zircon-type ScPO4 | PET-OMAD, harmonic, on a structure that the potential relaxed and DFT didn't (remark: without LO-TO splitting) | ω_max(Γ): 1054 cm⁻¹
monoclinic BiMnO3 (space group C2/c) | HSE06+D3 | V/N: 12.1 Å³/atom
ErPO4 (space group I41/amd) | vdW-DF-cx | E_form: -3.16 eV per atom [experiment: formation enthalpy = -1985 kJ/mol (powder, 298 K, oxide-melt drop solution calorimetry)]
dimorphite (As4S3) | PBE0 (remark: it relaxed far from the starting structure) | E_form: -0.14 eV per atom
scheelite HfGeO4 | r2SCAN+D4 | V/N: 10.3 Å³/atom [experiment: volume = 10.34 Å³/atom (diffraction)]
almandine garnet Fe3Al2Si3O12 | LDA | G (polycrystalline average): 81.9 GPa | Young's modulus (isotropic average): 214 GPa | isotropic Poisson ratio ν: 0.307 | C11: 299 GPa | C12: 128 GPa | C13: 128 GPa [experiment: shear modulus = 95.2 GPa (almandine, 298 K, average over crystal directions), Young's modulus = 241.8 GPa (almandine), Poisson's ratio = 0.27 (almandine, 298 K, average over crystal directions), C11 = 304.8 GPa (almandine garnet, single crystal, 293 K, natural garnet), C12 = 112.3 GPa (almandine garnet, single crystal, 293 K, natural garnet)]
neodymium telluride Nd2Te3 (space group Pnma) | revPBE | E_form: -1.46 eV per atom [experiment: Nd2Te3 (phase not stated): formation enthalpy = -190 kcal/mol (298 K)]
θ-Fe4Al13 (space group C2/m) | HSE06 | E_form: -0.11 eV per atom
intermetallic Zr2Ga (space group I4/mcm) | MS2 | V/N: 20.1 Å³/atom [experiment: volume = 20.39 Å³/atom (diffraction)]
Nb2AlC MAX phase (space group P63/mmc) | optB88-vdW (remark: without LO-TO splitting) | ω_max(Γ): 624 cm⁻¹
BaV2O5(SeO3) (space group Pnma) | optB88-vdW | E_form: -2.36 eV per atom
rutile CoF2 | LAK (remark: in its own antiferromagnetic order) | total magnetic moment per atom: 0.00 μB/atom
FeB-type YPt (space group Pnma) | vdW-DF3-opt2 | V/N: 21.8 Å³/atom
barium boride BaB6 (space group Pm-3m) | r2SCAN0 | lattice constant a: 4.257 Å [experiment: a = 4.271 Å (CaB6 type, 300 K, X-ray diffraction)]
lawrencite (FeCl2) (space group R-3m) | r2SCAN (remark: in its own antiferromagnetic order) | total magnetic moment per atom: 0.00 μB/atom [experiment: saturation moment per atom = 1.467 μB (single crystal, in a saturating field, 4.2 K, saturation magnetisation above the metamagnetic transition)]
rock salt LaSb (space group Fm-3m) | PBEsol | E_form: -1.25 eV per atom [experiment: formation enthalpy = -261.1 kJ/mol, or -1.353 eV/atom (300 K, direct-reaction isoperibol calorimetry)]